Within HSE06, MgZn<sub>5</sub>Se<sub>2</sub>Te<sub>4</sub> (P3m1, no. 156) is found to have a ΔH<sub>f</sub> of -0.73 eV atom⁻¹.

LaY4Ga5 (P4/mmm) was studied in PBEsol, where its ΔH<sub>f</sub> equals -0.63 eV atom⁻¹.

Rh<sub>3</sub>Co (Pm-3m, no. 221) (+1.5% [110] uniaxial strain) was studied in LDA (remark: doubtful), where its strain energy E<sub>s</sub> equals 3.941 meV atom⁻¹ and its axial stress under uniaxial loading (tensile positive) equals 6.295 GPa.

Within SCAN, MgGeTeO<sub>6</sub> (P312, no. 149) is found to have a computed electronic band gap of 3.56 eV.

Within rVV10, C6H8O4 (P1) (+2.4% biaxial strain in the (010) plane) is found to have a volume of 8.8 Å³/atom. In experiments on unstrained C6H8O4 (P1), the volume is 9.21 Å³/atom (293 K, diffraction).

In<sub>2</sub>RuAlO<sub>6</sub> (R-3, no. 148) was studied in MACE-MPA-0 (machine-learned potential), where its elastic stiffness constant C<sub>44</sub> equals 53.79 GPa, its Voigt-Reuss-Hill Poisson ratio ν<sub>VRH</sub> equals 0.321, its longitudinal sound velocity v<sub>l</sub> (polycrystalline) equals 5.855 km/s, its polycrystalline transverse sound velocity equals 3.006 km/s and its Debye temperature Θ<sub>D</sub> from the average sound velocity equals 448.3 K.

In<sub>4</sub>AlN<sub>3</sub>As<sub>2</sub> (Cm, no. 8) was studied in PET-OMAD-S (machine-learned potential) (remark: without LO-TO splitting), where its highest phonon wavenumber at q = 0 (without LO–TO splitting) equals 642 cm^-1.

Within r2SCAN, UAgAl (P6<sub>3</sub>/mmc, no. 194) is found to have a computed electronic band gap of 0.00 eV.

Within r2SCAN, C<sub>4</sub>H<sub>7</sub>I<sub>2</sub>NTe<sub>2</sub> (Cc, no. 9) is found to have a ΔH<sub>f</sub> of -0.06 eV atom⁻¹.

Zn<sub>3</sub>Hg<sub>4</sub>STe<sub>6</sub> (R3m, no. 160) was studied in PET-OMAD-S (machine-learned potential) (remark: without LO-TO splitting), where its highest phonon wavenumber at q = 0 (without LO–TO splitting) equals 256 cm^-1.

Within r2SCAN, ordered Nb<sub>0.375</sub>Ta<sub>0.625</sub> (P4/mmm, no. 123) is found to have an index of refraction at 193 nm of 1.005 and a k (193 nm) of 3.107.

Within r²SCAN+rVV10, LiScRhSb (F-43m, no. 216) is found to have a hole effective mass m<sub>h</sub>* harmonically averaged over directions of 0.333 m_e.